Computed values

Formula	Space group	Case	experiment	Method	Remark	Result
Sn₂PtS₄Se₂	Cm	-	-	r2SCAN-L	-	electron effective mass 0.81 m_e
HfPd4Zn5	P4/mmm	(101) surface, 6.0 Å film	-	WC	doubtful: it includes the strain energy of another functional's geometry	surface energy 2.0 J/m2
VPt₅Ni₆	Immm	neutral nickel vacancy (Vac_{Ni}) (next to 4 Ni, 6 Pt and 2 V), 36-atom host supercell, chemical potentials taken from the elemental phases	-	HSE06	doubtful: it includes the strain energy of another functional's geometry	formation energy 1.0 eV
Sc₃Ni₄P₄	C2/m	neutral phosphorus vacancy (V_{P}) (9-fold site), calculated in a cell of 33 atoms	-	LDA	-	density of states within about 0.4 eV of the Fermi level 0.462 states/eV per atom
Mg2Pd2In3	C2/m	(100) surface, 9.1 Å film	-	PBEsol	-	density of states within about 0.2 eV of the Fermi level 0.410 states/eV per atom
uranium tetraaluminide	Imma	-	a = 4.396, b = 6.251, c = 13.699 Å (Huber-Guinier powder X-ray diffraction, on the paper's own axes), density 6.06 g/cm³ (orthorhombic)	PBEsol	not the ground state	lattice constant a 4.345 Å; lattice constant b 6.117 Å; lattice constant c 13.69 Å; density 6.318 g/cm³; mean distance to the nearest neighbour 2.746 Å; shortest distance between two atoms 2.587 Å
Cu₂Ni₃Sn₂	Cm	-	-	MACE-MPA-0 (machine-learned potential)	-	bulk modulus 90 GPa
CaRhSb2	R3m	(11-20) surface, 4.3 Å film	-	r2SCAN	-	work function 4.0 eV
Ba4Au3	R-3m	(0001) surface, 9.1 Å film	-	PBEsol	-	surface energy 0.3 J/m2
Sc₄AgCu(110) surface	P4/mmm	t_film = 9.1 Å	-	r2SCAN	doubtful	magnetic moment 0.1 μB/atom
Sc₆O	P3̄1m	-	-	HISS	-	density of states within about 0.4 eV of the Fermi level 1.063 states/eV per atom
ordered Rb₀.₅Na₀.₅HgBr₃	R3̄	-	-	HSE06	-	calculated smallest direct gap 3.316 eV